Simulation summary

| Compound | Space group | Case | Theory | Result | measured |
|---|---|---|---|---|---|
| GeSe | - | 2D sheet, -1.5% biaxial strain in its plane | GGA-PBEsol | theoretical lowest direct bandgap 0.724 eV | - |
| half-Heusler TiPtGe | F-43m | +0.8% uniaxial strain along [001] | GW (G0W0@PBE) | theoretical lowest direct bandgap 2.105 eV | - |
| cubic Mg2Sn | - | at 6 GPa | SevenNet-l3i5 (machine-learned potential) | volume 23.6 A^3/atom | Mg2Sn (Fm-3m) at ambient pressure: volume 25.73 Å³/atom (diffraction) |
| RuSi | P213 | on the lattice of CoSi | mBJ | theoretical lowest direct bandgap 0.323 eV | - |
| TiGe | P4/nmm | - | revPBE | N(E) within ~0.2 eV of E_F 0.651 states/eV per atom | - |
| Mo4SSe3Te4 | Pm | -2.4% uniaxial strain along [010] | LDA | theoretical lowest direct bandgap 0.955 eV | - |
| thortveitite-type Cd2As2O7 | C2/m | - | GGA-PBEsol | volume 13.9 A^3/atom | volume 13.55 Å³/atom (293 K, diffraction) |
| HfAl | P-6m2 | -2% uniaxial strain along [1-100] | vdW-DF-cx | N(E) within ~0.2 eV of E_F 1.029 states/eV per atom; ⟨v_F⟩ 3.874 10⁵ m/s; energy difference ΔE with respect to the unstrained lattice 0.675 meV/atom; longitudinal stress in uniaxial tension (+) or compression (−) -0.829 GPa | - |